Compound  Symmetry  Theory  Remark  ω_max(Γ) [1/cm]  lab value
AcBr6Cs2Li  Fm-3m, cubic  r2SCAN+rVV10  without LO-TO splitting  227  -
manganese titanate-II  -  PBE+U  without LO-TO splitting  749  MnTiO3 (ilmenite, R-3): highest zone-centre phonon 684 cm⁻¹ (ceramic, 300 K, Raman spectroscopy)
Ca2O8Zr3  Pm, monoclinic  DFT-r2SCAN  without LO-TO splitting  776  -
CeCs2F6Na elpasolite  -  PBE+U  without LO-TO splitting  434  -
Cs2MgFe(CN)6 (cesium magnesium hexacyanoferrate(II))  Fm-3m, cubic  r2SCAN+rVV10  without LO-TO splitting  2204  -
SnCl2 (stannous chloride)  P21/c, monoclinic  r2SCAN+rVV10  without LO-TO splitting  241  -
RbPdF3  Pm-3m  DFT-PBEsol  without LO-TO splitting  440  -
Ca2Na2O5Th  C2/m, monoclinic  DFT-r2SCAN  without LO-TO splitting  618  -
Ca3MgSi2O8 (tricalcium magnesium disilicate)  P21/c, monoclinic  DFT-r2SCAN  without LO-TO splitting  1075  -
Rb2Sr(O2)2  I-42d  DFT-r2SCAN  without LO-TO splitting  829  -
AgNCl  Fddd  r2SCAN+rVV10  without LO-TO splitting  2386  -
Li3BN2  C2/m  r2SCAN+rVV10  without LO-TO splitting  1727  -
LiBF4 (lithium tetrafluoroborate)  Cmcm, orthorhombic  r2SCAN+rVV10  without LO-TO splitting  1174  -
B8Se12S3I6  P21/m  r2SCAN+rVV10  without LO-TO splitting  958  -
CuTe2Y  P3m1, trigonal  DFT-r2SCAN  without LO-TO splitting  184  -
Ag3CsS4Ti  P-43m, cubic  r2SCAN+rVV10  without LO-TO splitting  432  -
K4S2Se  R-3m, rhombohedral  r2SCAN+rVV10  without LO-TO splitting  239  -
CuAu3S2  P-1  DFT-r2SCAN  without LO-TO splitting  409  -
AgCs3S2  R-3c, rhombohedral  r2SCAN+rVV10  without LO-TO splitting  341  -
Na3O5PZn  Pna21, orthorhombic  DFT-r2SCAN  without LO-TO splitting  1084  -
AsF6Na3  C2/m, monoclinic  DFT-r2SCAN  without LO-TO splitting  675  -
layered LiO2V  -  PBE+U  without LO-TO splitting  564  -
SSeTh  Pnma, orthorhombic  r2SCAN+rVV10  without LO-TO splitting  310  -
Ba2CuO2Cl  R3m  r2SCAN+rVV10  without LO-TO splitting  659  -